First-principles data

Q: What does r2SCAN+D3(BJ) give for bismuthinite (Bi2S3) [Pnma] (under biaxial strain of -0.75% in the (100) plane)?
A: The lattice constant a is 11.44 Å, the lattice constant b is 3.952 Å, the lattice constant c is 10.99 Å, the density is 6.875 g/cm³, the mean distance to the nearest neighbour is 2.657 Å and the shortest distance from S to its first shell of neighbours is 2.615 Å.
Experimentally, Bi2S3 (Pnma) has a = 11.316, b = 3.971, c = 11.178 Å (diffraction, on the paper's own axes). Experimentally, unstrained Bi2S3 (Pnma) has a density of 6.7 g/cm³.

Q: What does DFT (PBEsol) give for RbAg2AuS2 [C2/m]?
A: The computed band gap is 1.5 eV.

Task: estimate the PET-MAD-S 1.6 (machine-learned potential) result for trigonal N3ScZr2 [P-3m1].
Answer: energy of formation -2.1 eV/atom

Q: What does r2SCAN+D3(BJ)-ATM+SOC give for monoclinic MoTa4Ti [C2/m] (ε_[100] = +1.5%, uniaxial)?
A: The volume is 17 Å³/atom.

Q: What does HSE06+D3 give for hexagonal FI2Y [P63/mmc] (under biaxial strain of -3% in the (11-20) plane) (remark: without LO-TO splitting)?
A: The top optical phonon is 312 cm-1.

Q: What does PET-OMAD-S (machine-learned potential) give for trigonal MgPb3Se6Sn2 [P3m1]?
A: The shear modulus (Hill average) is 24.62 GPa, the Young's modulus (Hill average) is 63.71 GPa, the elastic constant C11 is 80.03 GPa, the elastic constant C12 is 31.43 GPa, the elastic constant C13 is 41.65 GPa and the elastic constant C33 is 73.96 GPa.

Task: estimate the DFT (PBEsol) result for In6P5N [C222].
Answer: lowest optical phonon at the zone centre (negative if imaginary) 57.64 cm⁻¹

Task: estimate the HSE06+BSE result for Ca2OS [R-3m].
Answer: binding energy of the lowest direct exciton 0.463 eV, energy of the lowest bright exciton 3.680 eV and refractive index at 589 nm with excitons 2.267

Q: What does GFN1-xTB (tight binding) give for CGe2Si5 [I-42m]?
A: The computed smallest direct gap is 0.611 eV.

Q: What does DFT (PBEsol) give for hexagonal Lu2Sn [P63/mmc]?
A: The density of states within about 0.2 eV of the Fermi level is 1.243 states/eV per atom, the shear modulus (Hill average) is 28.77 GPa, the Young's modulus (Hill average) is 75.60 GPa, the elastic constant C11 is 112.1 GPa, the elastic constant C12 is 79.60 GPa and the elastic constant C13 is 23.40 GPa.

Task: estimate the HSE06 hybrid DFT result for orthorhombic MoSi2Ti3 [Fmm2].
Answer: density of states within about 0.4 eV of the Fermi level 0.551 states/eV per atom, shear modulus (Hill average) 126.4 GPa, Young's modulus (Hill average) 308.0 GPa, highest zone-centre vibration of the computed cell 471.1 cm⁻¹, energy of mixing from Ti2Si and Mo2Si in the I4/mcm structure -48.64 meV/atom and Poisson's ratio (Hill average) 0.218

Q: What does PBEsol+D3 give for alpha-HgS (under biaxial strain of +1.6% in the (11-20) plane)?
A: The volume is 21 Å³/atom.
As measured, unstrained HgS (P3221) has a volume of 23.55 Å³/atom (diffraction).

Task: estimate the DFT-LDA result for orthorhombic As2BaCu [Cmcm] (constrained to the BaPdAs2 lattice).
Answer: computed band gap 0.0 eV

Task: estimate the r2SCAN meta-GGA result for triclinic Ag2Br2HgI2 [P1] (under biaxial strain of -0.75% in the (010) plane).
Answer: lattice constant a 6.011 Å, lattice constant b 6.430 Å, lattice constant c 7.595 Å, density 5.631 g/cm³, mean distance to the nearest neighbour 2.723 Å and shortest distance from Ag to its first shell of neighbours 2.694 Å

Task: estimate the AM05 result for cubic ordered Mg0.25Zn0.75O [P-43m] (at 2 GPa).
Answer: volume 12 Å³/atom

Task: estimate the LAK result for monoclinic Cu2NiO4Si [P2/m] (ε_[001] = +0.8%, uniaxial).
Answer: largest spin moment on one atom 1.648 μB